Calculated properties

With DFT (r2SCAN), we obtain for Zn5Se3Te2 (Imm2) a longest Zn bond length in the first coordination shell of 2.635 Å.

Calculations on MgHgSe2 (P3m1, No. 156) with HSEsol yield a calculated VBM–CBM gap of 1.1 eV.

With rVV10, we obtain for Sn3SiC2 (P3m1, No. 156) (+2.4% (0001) biaxial strain) a volume of 21 A^3/atom.

With DFT-PBEsol, we obtain for orthorhombic perovskite ZrBaS3 (-3% (010) biaxial strain) a unit-cell parameter a of 6.870 Å, a cell parameter along the b axis of 10.21 Å, a length of lattice vector c of 6.741 Å, a density of 4.564 g/cm3, a mean nearest-neighbour distance of 2.619 Å and a shortest Ba–X distance (X in the first shell) of 3.094 Å. In the lab, ZrBaS3 (distorted perovskite (GdFeO3 type), Pnma) shows a = 7.056, b = 9.962, c = 6.996 Å (single crystal, 100 K, Pnma setting, single-crystal X-ray diffraction, on the paper's own axes).

With DFT (LDA), we obtain for VGaSe4 (Cmmm, No. 65) a N(E) within ~0.2 eV of EF of 0.573 states/eV per atom and a maximum local spin moment of 0.000 Bohr magnetons.

With DFT-PBE, we obtain for BiPb (P4/mmm, No. 123) a N(E) within ~0.2 eV of EF of 0.528 states/eV per atom and a ⟨vF⟩ of 11.02 10⁵ m/s.

Calculations on TiSi (Cmmm) with DFT-PBE yield a N(E) within ~0.2 eV of EF of 0.596 states/eV per atom and a ⟨vF⟩ of 4.297 10⁵ m/s.

Calculations on GaInSb2 (P3m1, No. 156) with PBE+D3 yield a volume of 32 A^3/atom.

Calculations on rock-salt YS (Fm-3m, No. 225) with DFT (LDA) yield a N(E) within ~0.2 eV of EF of 0.415 states/eV per atom and a ⟨vF⟩ of 9.549 10⁵ m/s.

With rigid-ion Morse (force field), we obtain for ZnMgO2 (R-3m, No. 166) (+2.4% (0001) biaxial strain) a volume of 10 A^3/atom.

Calculations on Sn3SiGe4 (P3m1, No. 156) (-2.4% (11-20) biaxial strain) with DFT-PBEsol yield a volume of 26 A^3/atom.

Calculations on M'-type TaYO4 with TPSS yield a hole effective mass mh* harmonically averaged over directions of 1.925 m0.

With SevenNet-0 (machine-learned potential), we obtain for PdPtNi2 (P2/m) a modulus of rigidity (Hill average) of 62.44 GPa, a VRH Young's modulus of 169.6 GPa, a Poisson's ratio from the Hill-averaged bulk and shear moduli of 0.358, a polycrystalline longitudinal sound velocity of 4.686 km/s, a polycrystalline transverse sound velocity of 2.201 km/s and a ΘD (elastic) of 309.8 K.

With MACE-MPA-0+D3(BJ) (machine-learned potential), we obtain for NaLiO (P4/nmm, No. 129) a volume of 10 A^3/atom.

With HSE06@PBE, we obtain for HfSiO4 (P-6m2) (-4.5% biaxial strain in the (0001) plane, other dimensions held) a calculated Eg (direct) of 6.307 eV.

Calculations on PbCdS2 (I4/mcm) with PET-OMAD-S (machine-learned potential) yield a formation energy per atom of -0.5 eV per atom.